LDA gives cubic trilithium antimonide (+0.5% axial strain in the [111] direction) a calculated lowest direct bandgap of 2.700 eV. In experiments on Li3Sb (Fm-3m), the smallest direct gap is 3.1 eV (film, optical).
PBEsol gives sodium yttrium sulfide (space group #166) (constrained to the NaInS2 lattice) a calculated lowest direct bandgap of 2.642 eV.